Compound & Space group & Theory & Remark & Volume dependence of the magnetic moment, ∂ln m/∂ln V & K [GPa] & expt. \\
\hline
Tb3NiSi2 & Pnma & DFT (r2SCAN) & 4f moments left out & -0.08 & 81.7 & - \\
C12H8MnN8 & P21 & r2SCAN+rVV10 & - & 0.02 & 16.2 & - \\
SrCaBi & P4/nmm & r2SCAN+rVV10 & - & -0.11 & 31.7 & - \\
Fe2AlB2 & Cmmm & DFT (r2SCAN) & - & 0.59 & 229 & bulk modulus 162.4 GPa (298 K, mechanical resonance) \\
TiV2Au & Ama2 & DFT (r2SCAN) & - & 3.73 & 148 & - \\
Ba5InSi2 & I4/mcm & DFT (r2SCAN) & - & 1.00 & 23.3 & - \\
HfZrFe2 & P4/mmm & DFT (r2SCAN) & - & 4.10 & 137 & - \\
HfCoZn2 & Pmmn & DFT (r2SCAN) & - & 2.46 & 127 & - \\
CuZrTiSe4 & Imma & DFT (r2SCAN) & - & 0.95 & 75.2 & - \\
Mn5GeB2 & I4/mcm & DFT (r2SCAN) & - & 1.51 & 124 & - \\
RhCu2 & P-3m1 & DFT (r2SCAN) & - & 1.48 & 196 & - \\
CoPt6Cu & P4/mmm & DFT (r2SCAN) & - & 0.35 & 244 & - \\
CoIr & C2/m & DFT (r2SCAN) & - & 1.25 & 262 & - \\
Sc2TiCo3 & Cmmm & DFT (r2SCAN) & - & 1.98 & 118 & - \\
Mn6O5F7 & Amm2 & r2SCAN+U & - & 0.20 & 116 & - \\
Sr2LaSb2 & P-3m1 & r2SCAN+rVV10 & - & 0.94 & 37.0 & - \\
V7Te12 & C2/m & r2SCAN+rVV10 & - & 0.83 & 40.1 & - \\
Ca2Ni21B6 & Fm-3m & DFT (r2SCAN) & - & 5.75 & 199 & - \\
L12 CoNi3 & Pm-3m & DFT (r2SCAN) & - & 0.46 & 214 & - \\
CuMn3Cr8Se16 & R3m & DFT (r2SCAN) & - & 0.37 & 75.7 & - \\
Sc5CuAl4 & P4/mmm & DFT (r2SCAN) & - & 4.90 & 82.1 & - \\
EuPd2Sb2 & P4/nmm & DFT (r2SCAN) & - & 0.03 & 86.9 & - \\
Cr2FeC2 & Cmcm & DFT (r2SCAN) & - & 3.22 & 198 & - \\
V5Cr & Cmmm & DFT (r2SCAN) & - & 9.92 & 157 & - \\